Crystal  Space group  measured  Functional  Volume [Å³/atom]
orthorhombic Rb₄N₈Br₂  Amm2, orthorhombic  -  r2SCAN+rVV10  21.8
orthorhombic Ca(OH)₂·H₂O  Pmm2, orthorhombic  -  r2SCAN+D3  8.4
Mn2Fe2Si  P212121  -  r2SCAN  12.7
trigonal CdMg₂As₂  P3m1, trigonal  -  r2SCAN  21.7
LiMnNiSn  F-43m  -  PBE  14.3
monoclinic palladium dichloride  C2/c, monoclinic  PdCl2 (Pnnm): volume 23.33 Å³/atom (diffraction)  r2SCAN+rVV10  23.0
trigonal yttrium sesquitelluride  P3̄m1, trigonal  -  PBE  38.0
CsCoS2  Cmce  -  r2SCAN  28.5
tetragonal Tl₂Pt  I4/mcm, tetragonal  volume 21.58 Å³/atom (diffraction)  r2SCAN  22.6
Th3Zr2Pt5Sn5  P3m1  -  r2SCAN  23.8
tetragonal Rh₄Co₃Li  I4/mmm, tetragonal  -  r2SCAN  12.8
ZrNiPb  F-43m  -  r2SCAN  19.8
orthorhombic CrGe₂O₆  Pmn2₁, orthorhombic  -  r2SCAN+U  9.4
Li4CrSbO6  C2  -  r2SCAN  9.1
orthorhombic MgTl₂O₄  Imma, orthorhombic  -  r2SCAN  13.7
Re3Tc  P63/mmc  -  r2SCAN  14.6
NiAs-type manganese(II) selenide  P6₃/mmc, hexagonal  MnSe (P63mc): volume 24.70 Å³/atom (diffraction)  PBE  19.2
monoclinic Mo₃CsTe₆  P2₁/m, monoclinic  -  r2SCAN+rVV10  32.7
Co2U5Ge2N8  I4/mmm  -  PBE  13.5
hexagonal In₃Au₂AgLu₃  P6̄2m, hexagonal  -  r2SCAN  21.8
tetragonal Rh₂EuH₄  I4₁/a, tetragonal  -  r2SCAN  10.2
monoclinic NiHgS₂  C2/m, monoclinic  -  r2SCAN+rVV10  19.3
orthorhombic CsCuCl₃O₄  Cmcm, orthorhombic  -  r2SCAN  21.9
orthorhombic Pd₂HgF₆  Pmn2₁, orthorhombic  -  r2SCAN  15.0